Calculated properties

Compound, Symmetry, System, experiment, Functional, Remark, Result
monoclinic SeS2, C2, -, -, PBE+D3(BJ), doubtful: the cell and its end members may not have kept one structure, ΔH_mix from the P3221 end members Se and S 23.19 meV per atom
TiFeSb, F-43m, "(110) surface, 10.4 Å film", -, DFT (PBEsol), -, surface energy γ 1.70 J/m²
skippenite (Bi2Se2Te), R-3m, "2D slab, 1-layer", "bulk Bi2Se2Te (alloy, R-3m): band gap = 0.25 eV (ARPES at 10-80 K)", DFT (LDA), -, theoretical bandgap energy 1.06 eV
cubic MgZnAl4O8, F-43m, -, -, revPBE+D3, -, theoretical bandgap energy 4.63 eV
LaYO3, -, "thin film exposing the (010) face, ~8 Å thick, indexed on the ordered crystal's axes, outermost La replaced by Lu", -, HSE06@PBE, -, ionization potential 5.79 eV
MnB2, P6/mmm, "O substituting for B, 1 in 16", -, DFT (PBEsol), -, density of states within about 0.4 eV of the Fermi energy 0.373 states/eV per atom; total spin magnetic moment of the cell 0.010 μB; maximum spin magnetic moment on a single atom 2.102 μB
Ge2Sb2Te5, Cm, "(010) surface, 12.0 Å film", -, revPBE, doubtful: it includes the strain energy of another functional's geometry, surface energy γ 0.08 J/m²
fcc Ni, -, -, "ordered moment = 0.62 μB (for Ni, neutron scattering)", DFT (PBE), -, density of states within about 0.4 eV of the Fermi energy 1.451 states/eV per atom; spin polarization near E_F -64.31 %; maximum spin magnetic moment on a single atom 0.659 μB